Computed values

Ta2TiIrO8 in Imm2 was studied in PET-OMat-S (machine-learned potential) (remark: without LO-TO splitting), where its highest phonon wavenumber at q = 0 (without LO–TO splitting) equals 739 1/cm.
Within MACE-MPA-0 (machine-learned potential), Ba₂NbPbO₆ in P4/mmm (remark: without LO-TO splitting) is found to have a highest phonon wavenumber at q = 0 (without LO–TO splitting) of 621 1/cm.
Within PBE+D3, Cu₄NH in P4̄3m (remark: without LO-TO splitting) is found to have a highest phonon wavenumber at q = 0 (without LO–TO splitting) of 1345 1/cm.
fluorite-type CoSi₂ (ε = +3% along [111], all other strain components zero) was studied in DFT (PBE) (remark: without LO-TO splitting), where its highest phonon wavenumber at q = 0 (without LO–TO splitting) equals 315 1/cm.
Within rVV10, Sn₄SSeTe₂ in Pm (remark: without LO-TO splitting) is found to have a highest phonon wavenumber at q = 0 (without LO–TO splitting) of 239 1/cm.
Within GFN1-xTB (tight binding), AlB₃N₄ in Imm2 (at 1.5 GPa) (remark: doubtful: it relaxed to a cell whose proportions differ from the given one's by over 8%; without LO-TO splitting) is found to have a highest phonon wavenumber at q = 0 (without LO–TO splitting) of 1454 1/cm.
InGaSeTe in Fmmm was studied in MACE-MPA-0 (machine-learned potential) (remark: without LO-TO splitting), where its highest phonon wavenumber at q = 0 (without LO–TO splitting) equals 239 1/cm.
Within DFT (PBE), α-quartz GeO₂ in P3₂21 (remark: without LO-TO splitting) is found to have a highest phonon wavenumber at q = 0 (without LO–TO splitting) of 882 1/cm. Experiment gives it a highest zone-centre phonon of 960 cm⁻¹ (Raman).
Within MACE-MPA-0 (machine-learned potential), Co2Au2In3Al3 in Pm (remark: without LO-TO splitting) is found to have a highest phonon wavenumber at q = 0 (without LO–TO splitting) of 300 1/cm.
ZrTe₂ in P3̄m1 (under biaxial strain of -2% in the (0001) plane) was studied in PBE+D3(BJ) (remark: without LO-TO splitting), where its highest phonon wavenumber at q = 0 (without LO–TO splitting) equals 232 1/cm.
SrMgSe2 in R-3m (-2.25% biaxial strain in the (0001) plane) was studied in DFT (PBEsol) (remark: without LO-TO splitting), where its highest phonon wavenumber at q = 0 (without LO–TO splitting) equals 263 1/cm.
Within DFT (PBEsol), ordered Ba₀.₅Ca₀.₅O in P6̄m2 (remark: without LO-TO splitting) is found to have a highest phonon wavenumber at q = 0 (without LO–TO splitting) of 471 1/cm.